Formula, Space group, System, Method, Remark, Calculated Eg^dir [eV], experimental value
rock-salt SrS, Fm-3m, at 3 GPa, GW (G₀W₀@PBE), -, 4.364, "SrS (NaCl type, Fm-3m) at ambient pressure: smallest direct gap = 4.83 eV (single crystal, 2 K, direct gap at X point)"
HfSe2, -, nanosheet, HSE, -, 2.293, -
Cu2InAlO4, C2/m, "(001) biaxial strain, ε = -1%", HSE, -, 2.720, -
Al3PAsSb, P3m1, -, PBE0, -, 1.937, -
KSc2CuO4, C2/m, at p = 2 GPa, rVV10, -, 2.880, -
ZrNBr, -, "nanosheet, biaxial strain ε∥ = +1%", HSE06@PBE, -, 3.034, -
K4ZnP2, R-3m, under +4.5% shear between [0001] and [1-100], HSE06@PBE, -, 1.688, -
SnPtSe4, -, nanosheet, PBE0@PBE, -, 2.486, -
WS2, P6_3/mmc, "uniaxially strained by +1.5% along [1-100], zero transverse strain", LDA, -, 1.710, "unstrained WS2 (P63/mmc): smallest direct gap = 2.0 eV (300 K, A exciton transition energy, exciton binding not added)"
BeZnS2, P3m1, -, GGA-PBE, -, 3.107, -
ScInAl2N4, P3m1, -, LDA, -, 1.601, -
rutile HfO2, P42/mnm, -, GGA-PBEsol, -, 3.971, "HfO2 (monoclinic, P21/c): smallest direct gap = 5.61 eV (powder, 300 K, diffuse reflectance)"
GaAlNP, P3m1, "(0001) biaxial strain, ε∥ = +2%, ε⊥ = 0", HSE, -, 0.165, -
ordered GaP0.5As0.5, Pmc2_1, "uniaxially strained by +3.6% along [010], zero transverse strain", HSE06@PBE, -, 1.232, "GaP0.5As0.5 (alloy, F-43m): smallest direct gap = 2.04 eV (polycrystal, 1e+17 carriers per cm³, 300 K, electroreflectance)"
ScGaSi2O7, C2, at p = 10 GPa, GGA-PBEsol, -, 4.487, -
spinel Lu2CdSe4, -, -, BLYP, -, 0.644, -
TlScS2, P63/mmc, "+2% biaxial strain in the (0001) plane, other dimensions held", HSE, -, 2.527, -
NaCl-type RbH, -, "(001) biaxial strain, ε = +1.5%", GW (G₀W₀@PBE), -, 5.131, "unstrained RbH (Fm-3m): optical gap = 4.91 eV (at an unstated temperature, by optical transmission)"
Si6Ge5C, Cm, +3.6% shear strain between [001] and [010], HSEsol, -, 0.951, -
sinoite (Si2N2O), -, -, HSE06@PBE, -, 6.604, -
HfSn3O8, C222, -2.25% biaxial strain in the (001) plane, PBE0@PBE, -, 5.178, -
MgGeO3, R32, "(0001) biaxial strain, ε = +2.4%", HSE, -, 4.507, "unstrained MgGeO3 (Pbca): optical gap = 5.68 eV (polycrystal, 295 K, diffuse reflectance)"
AlAs, Pa-3, -, LDA, -, 0.288, "AlAs (zincblende, F-43m): smallest direct gap = 3.14 eV (300 K, transmission)"
GeBi2Sb2Te7, P3m1, under +2.25% shear between [1-100] and [0001], HSE06@PBE, "doubtful: the step to a band edge, which was taken from another method's bands, may not hold here", 0.452, -
InAl2As3, P3m1, -, HSE, -, 1.344, -
InGaS3, C2/m, "(100) biaxial strain, ε = +1%", GLLB-SC, -, 1.746, unstrained InGaS3 (P61): band gap = 2.73 eV (imaging spectroscopic ellipsometry)
AuSbMo2O8, P2, -, HSE06@PBE, -, 2.043, -
ordered W0.5Mo0.5Te2, -, "nanosheet, +0.75% in-plane uniaxial strain perpendicular to the shortest lattice vector", GLLB-SC, -, 1.624, -
Rb2AgInF6, Fm-3m, lattice parameters set to Cs2AgInF6 values, GGA-PBEsol, -, 1.633, -
GeO2, C2/c, "(001) biaxial strain, ε∥ = +1.6%, ε⊥ = 0", PBE0@PBE, -, 5.933, "unstrained GeO2 (rutile, P42/mnm): band gap = 4.68 eV (10 K, optical absorption)"
HfSiO4, Cmmm, -, PW91, -, 1.800, -
cubic CaZrO3, -, -, GW (G₀W₀@PBEsol), -, 5.344, -